DFT results

Br2Cl4Cs2Ti (C2/m) was studied in PBEsol, where its mean atomic volume equals 30 Å3/atom.

ordered Sc0.5Al0.5N (Pmmn) was studied in PBEsol, where its mean atomic volume equals 10 Å3/atom.

Within PBEsol, AlB2-type niobium diboride (+1.6% equibiaxial strain in (10-10)) is found to have a mean atomic volume of 9 Å3/atom.

As2B5P2Sb (R3m) was studied in revTPSS, where its mean atomic volume equals 14 Å3/atom.

ordered Cd0.5Hg0.5S (R3m) was studied in AM05, where its mean atomic volume equals 25 Å3/atom.

lanthanum diselenide (LaSe2) (Immm) (+1.5% equibiaxial strain in (010)) was studied in BLYP, where its mean atomic volume equals 33 Å3/atom.

Within PBEsol0, BiGaMg2O6 (R3) (-3% equibiaxial strain in (10-10)) is found to have a mean atomic volume of 10 Å3/atom.

ZrTiV2Si2 (P4mm) was studied in revTPSS, where its mean atomic volume equals 15 Å3/atom.

Within PET-OMat-S (machine-learned potential), CCuRh2Y (P4/mmm) is found to have a mean atomic volume of 14 Å3/atom.

Within LDA, AuO2Rh (R-3m) is found to have a mean atomic volume of 12 Å3/atom.

NbP2Si2Ta (P4mm) was studied in BEEF-vdW, where its mean atomic volume equals 15 Å3/atom.

In the lab, unstrained Si (Ia-3) shows a volume of 18.26 Å³/atom (diffraction). silicon-III (-2.4% equibiaxial strain in (001)) was studied in WC, where its mean atomic volume equals 17 Å3/atom.

Within PBEsol, AgAl2Sc3Se8 (R3m) is found to have a mean atomic volume of 23 Å3/atom.

Ag2O8PbSe2 (R-3m) was studied in MACE-MPA-0 (machine-learned potential), where its mean atomic volume equals 15 Å3/atom.

When LuAsO4 (I41/amd) is measured, the volume is 12.53 Å³/atom (diffraction). xenotime-type lutetium arsenate was studied in LDA, where its mean atomic volume equals 12 Å3/atom.

Al3Hf2MnTi (P6mm) (+1% uniaxial deformation along [11-20]) was studied in PBEsol, where its mean atomic volume equals 16 Å3/atom.

Within SCAN+rVV10, BeLi2Br4 (I-42m) is found to have a mean atomic volume of 25 Å3/atom.

Within r2SCAN, Cd3S4SeZn2 (R3m) (-1% uniaxial deformation along [11-20]) is found to have a mean atomic volume of 24 Å3/atom.

In the lab, CdGa2Te4 (I-4) shows a volume of 31.32 Å³/atom (diffraction). Within rVV10, cadmium gallium telluride (CdGa2Te4) (R-3m) is found to have a mean atomic volume of 33 Å3/atom.

Ag2AlGd3 (P4/mmm) was studied in SevenNet-0 (machine-learned potential), where its mean atomic volume equals 25 Å3/atom.

Within HSE06, Ni4PdPt (F-43m) (remark: doubtful: the run may have ended in a false, metastable or unconverged electronic or spin state) is found to have a mean atomic volume of 12 Å3/atom.

Within PBEsol, As3GeHg2PSn (P1) is found to have a mean atomic volume of 26 Å3/atom.

SnGe2Si5 (Pmm2) was studied in MACE-MPA-0 (machine-learned potential), where its mean atomic volume equals 23 Å3/atom.

CaS2 (I4/mcm) was studied in PET-OMat-S (machine-learned potential), where its mean atomic volume equals 21 Å3/atom.